Calculated properties

- YSc2AlN4 (P2/m, no. 10), -4.5% uniaxial strain along [010]: DFT (PBEsol) volume 11.2 Å³ per atom
- Sn2Ge3C7 (P3m1, no. 156): rSCAN volume 12.9 Å³ per atom
- NaLiSiH6 (F-43m, no. 216), -0.5% uniaxial strain along [111]: PET-OMAD-S (machine-learned potential) volume 9.6 Å³ per atom
- TiO2 (P3221, no. 154), -1.6% biaxial strain in the (0001) plane: GFN1-xTB (tight binding) volume 16.8 Å³ per atom [experiment: unstrained TiO2 (P42/mnm): volume 10.41 Å³/atom (diffraction)]
- ordered In0.5Ga0.25Al0.25N (P3m1, no. 156): GFN1-xTB (tight binding) volume 14.9 Å³ per atom
- Ti3TaNi2Al6 (P2/m, no. 10): DFT (PBEsol) volume 14.6 Å³ per atom
- PtPdSi2 (Pmn21), -3% uniaxial strain along [010]: r2SCAN meta-GGA volume 14.8 Å³ per atom
- Sc4N3F3 (C2, no. 5): DFT-LDA volume 12.2 Å³ per atom